Computed values

CsCl-type PdAl, uniaxial strain ∥ [110]: +1.6%, transverse dimensions constant by PBE (remark: without LO-TO splitting) -> highest-frequency Γ mode without LO–TO splitting 226 cm^-1
ordered Sn0.25Ge0.75 (space group R3m), under uniaxial strain of -1% in the [0001] direction by PBEsol -> density of states N(E) averaged over approximately EF ± 0.2 eV 0.065 states/eV per atom, strain-induced change in total energy 0.947 meV per atom, uniaxial stress σ (positive in tension) -1.107 GPa
ReMoTe4 (space group Cm), under uniaxial strain of -0.5% in the [010] direction by PBE+D3(BJ) -> lattice parameter a 14.28 angstrom, b 3.372 angstrom, lattice constant c 6.199 angstrom, calculated density 8.960 g/cm3, average distance from each atom to its closest neighbor 2.691 angstrom, shortest center-to-vertex distance in the Re coordination polyhedron 2.654 angstrom
AlFeBi2O6 (space group R3), ε_biax = +3% in the (0001) plane, all other strains zero by r2SCAN (remark: not the ground state) -> largest single-site spin moment (m_max) 4.096 μB, mean in-plane normal stress in the tension-positive convention 9.663 GPa
AlGaIn2Sb4 (space group P3m1), -3.6% (11-20) biaxial strain by PBEsol -> density of states N(E) averaged over approximately EF ± 0.2 eV 0.035 states/eV per atom
RuV2TiO6 (space group R3) by PBEsol -> density of states N(E) averaged over approximately EF ± 0.2 eV 0.487 states/eV per atom, electron spin polarization in an energy window around EF 70.63 %, largest single-site spin moment (m_max) 1.316 μB
zinc-blende AlSb, +1% (001) biaxial strain by PW91 (remark: doubtful: the result may have an error that comes from the set-up or the analysis) -> electron effective mass m* 0.33 m0; vs experimental value: unstrained AlSb (F-43m): electron mass = 0.39 m_e (300 K)
Fe4C (space group Pm-3m), lattice fixed to that of Fe4N by LDA -> polycrystalline shear modulus in the Voigt-Reuss-Hill approximation 149.7 GPa, Young's modulus (Voigt–Reuss–Hill average) 382.1 GPa, C11 590.4 GPa, C12 132.2 GPa, C44 111.8 GPa, largest single-site spin moment (m_max) 2.686 μB
HfSi3O8 (space group C222) by r2SCAN -> total (electronic + ionic) dielectric constant 17
WSSe (space group P-3m1), P-3m1 order with 14% unlike pairs by PBE+D3(BJ) -> calculated density 8.773 g/cm3, average distance from each atom to its closest neighbor 2.452 angstrom, lattice parameter a 3.216 angstrom, lattice constant c 24.93 angstrom
Zn2GeHfO6 (space group R3) by PET-OMat-S+D3(BJ) (machine-learned potential) -> cell volume per atom 11 Å3/atom
alpha-Si3N4, +0.75% (0001) biaxial strain by HSE06@PBE -> calculated Eg^dir 6.011 eV; vs experimental value: unstrained Si3N4 (P31c): optical gap = 5.6 eV (powder, diffuse reflectance edge)
Ge4SSe2Te (space group Pm) by rVV10 (remark: doubtful) -> electron effective mass m* 0.31 m0
CuNi3 (space group I4/mmm), under uniaxial strain of +3% in the [110] direction by PBE -> cell volume per atom 11 Å3/atom
TaRuSr2O6 (space group P4/mmm) by PBEsol -> lattice parameter a 3.976 angstrom, lattice constant c 7.895 angstrom, calculated density 7.362 g/cm3, average distance from each atom to its closest neighbor 2.106 angstrom, shortest center-to-vertex distance in the Sr coordination polyhedron 2.652 angstrom, longest Sr–neighbour distance in the first coordination sphere 2.960 angstrom
BaTe2 (space group I4/mcm) by PBE -> lowest Γ-point phonon frequency excluding acoustic modes (imaginary reported as negative) -26.01 cm^-1
gamma-CuCl, under uniaxial strain of +2% in the [001] direction by PBE+D4 (remark: without LO-TO splitting) -> highest-frequency Γ mode without LO–TO splitting 165 cm^-1; vs experimental value: unstrained CuCl (F-43m): highest zone-centre phonon = 166 cm⁻¹ (4.2 K, inelastic neutron scattering)
ordered Sc0.75In0.25N (space group Cmmm), under uniaxial strain of +2% in the [001] direction by GLLB-SC -> electron effective mass m* 0.44 m0
Sr2CaTi2O7 (space group I4mm), +0.75% uniaxial strain along [001] by PBE -> mean strain normal to the load axis -0.191 %
ordered Ge1.5Si1.5N4 (space group C2) by HSE06@PBE -> calculated bandgap energy 4.5 eV
ordered Ge0.25Si0.75C (space group P3m1), +0.75% (0001) biaxial strain by PBE -> calculated bandgap energy 2.0 eV
VTaTi2O8 (space group Pmm2) by WC -> magnetization M 0.1 μ_B/atom
ordered Mg0.6Cd0.4O (space group I4/mmm), +2.4% (100) biaxial strain by PBE -> electron effective mass m* 0.22 m0
TiZrHfSiO8 (space group I-4m2), +1.6% (001) biaxial strain by PBE -> cell volume per atom 12 Å3/atom